Benchmark for cubic BaSnO3 (Pm-3m)

Volume: calculated: MACE-MPA-0+D3(BJ) (machine-learned potential) 14.37 Å³/atom; r2SCAN, at 300 K with vibrations 14.27 Å³/atom; r2SCAN meta-GGA 14.1 Å³/atom; PET-MAD-S 1.6 (machine-learned potential) 14.09 Å³/atom; PBE+D3(BJ) 14.74 Å³/atom; rigid-ion Morse (force field) 14.04 Å³/atom; revPBE 15.15 Å³/atom; HSE06 hybrid DFT 14 Å³/atom; PBE0 13.99 Å³/atom; BLYP 15.12 Å³/atom; HSEsol 13.66 Å³/atom; DFT-LDA 13.68 Å³/atom; DFT (PBEsol) 14.04 Å³/atom; vdW-DF3-opt1 14.02 Å³/atom | expt.: 13.87 Å³/atom (diffraction)
Highest zone-center phonon (calculated without LO-TO splitting): calculated: PET-OMat-S (machine-learned potential) 566.7 cm⁻¹; PET-OMAD-S (machine-learned potential) 606.4 cm⁻¹; rSCAN 616.8 cm⁻¹; DFT (PBE) 564.3 cm⁻¹; CHGNet 0.3.0 (machine-learned potential) 512.1 cm⁻¹; rigid-ion Morse (force field) 666 cm⁻¹; PW91 572.5 cm⁻¹; r2SCAN0 645 cm⁻¹; DFT (PBEsol) 611.4 cm⁻¹; r2SCANh 628 cm⁻¹; r2SCAN meta-GGA 615 cm⁻¹; vdW-DF2 526.3 cm⁻¹ | expt.: 723 cm⁻¹ (cubic perovskite, single crystal, LO3 mode, flux-grown, far-IR spectroscopy)
Young's modulus: calculated: AM05 229.9 GPa; SevenNet-l3i5 (machine-learned potential) 222.5 GPa; DFT (PBE) 217.9 GPa; r2SCAN0 275 GPa; DFT-LDA 257.3 GPa; r2SCAN+D3(BJ) 263.9 GPa; PBE+D3 230 GPa; DFT (PBEsol) 239 GPa; vdW-DF3-opt1 238.5 GPa; SevenNet-0 (machine-learned potential) 203.4 GPa; PET-OMAD-S+D3(BJ) (machine-learned potential) 249.1 GPa; r2SCAN meta-GGA 253 GPa; PBE0 254 GPa; HSEsol 269 GPa | expt.: 244 GPa (ceramic, 298 K, 95% dense)